First-principles data

r2SCAN predicts that Zr2Mo3Si4 (space group P21/c) has a formation energy of -0.72 eV per atom.

r2SCAN predicts that BiTi2Hf2Sb (space group I4mm, #107) has a formation energy of -0.39 eV per atom.

SCAN gives RuSnSr2O6 (space group C2/m, #12) (remark: doubtful: it includes the strain energy of another functional's geometry) a formation energy of -2.22 eV per atom.

LDA predicts that Li2AlGaTe4 (space group I-4) has a formation energy of -0.64 eV per atom.

MACE-MPA-0 (machine-learned potential) gives Sn2Ga3CoSc3 (space group P-62m, #189) a formation energy of -0.52 eV per atom.

PET-MAD-S 1.6 (machine-learned potential) predicts that ZnCuPtTa (space group F-43m, #216) has a formation energy of -0.35 eV per atom.

vdW-DF-cx gives Sn3Se4 (space group R-3m, #166) (remark: doubtful: it includes the strain energy of another functional's geometry) a formation energy of -0.43 eV per atom.

PET-MAD-S 1.6 (machine-learned potential) gives InPdPtLa (space group P-6m2, #187) a formation energy of -0.95 eV per atom.

MACE-MPA-0 (machine-learned potential) predicts that Ni2Co4PtFe2 (space group C2/m, #12) has a formation energy of -0.03 eV per atom.

BEEF-vdW predicts that V6W5Mo (space group Immm) (remark: doubtful: it includes the strain energy of another functional's geometry) has a formation energy of -0.07 eV per atom.

PBEsol gives Mn6Fe3CoGe6 (space group P312) a formation energy of -0.13 eV per atom.

LDA gives ZrTiHfS3Se3 (space group R3, #146) (remark: doubtful: it includes the strain energy of another functional's geometry) a formation energy of -1.42 eV per atom.

LAK gives ordered Sc0.5In0.5N (space group Pmma, #51) (remark: doubtful: it includes the strain energy of another functional's geometry) a formation energy of -1.00 eV per atom.

rev-vdW-DF2 gives RuPdGeSi (space group Pmn21) (remark: doubtful: it includes the strain energy of another functional's geometry) a formation energy of -0.47 eV per atom.

SOGGA gives Ag5Lu (space group C2/m, #12) a formation energy of -0.12 eV per atom.

HSE06 gives Cd2HgSe2Te (space group Imm2) a formation energy of -0.57 eV per atom.

PET-OMAD-S+D3(BJ) (machine-learned potential) predicts that AuAg3Se2 (space group I4_132, #214) has a formation energy of -0.01 eV per atom. As measured, it has a formation enthalpy of -77 kJ/mol (at 298 K, by galvanic cell measurements).

HSE06 gives Zn6S5Se (space group R3, #146) a formation energy of -0.92 eV per atom.

r2SCAN-L gives PdFeZr2 (space group P4/mmm, #123) (remark: doubtful: it includes the strain energy of another functional's geometry) a formation energy of -0.41 eV per atom.

PBEsol predicts that FeZrHf2 (space group Cmc2_1, #36) has a formation energy of -0.15 eV per atom.

SevenNet-l3i5 (machine-learned potential) predicts that ordered Hf0.5Zr1.5Au (space group P4mm, #99) has a formation energy of -0.42 eV per atom.

PET-OMat-S (machine-learned potential) predicts that Sn6RuCo3Zr6 (space group P-6, #174) has a formation energy of -0.46 eV per atom.

HSE06 predicts that Au4CuGa2 (space group Pbam) (remark: doubtful: it includes the strain energy of another functional's geometry) has a formation energy of -0.13 eV per atom.

r2SCAN+D3(BJ)-ATM+SOC predicts that a 2D sheet of Mo3S2Se3Te (space group Cm, #8) (1-layer-thick film) has a formation energy of -0.70 eV per atom.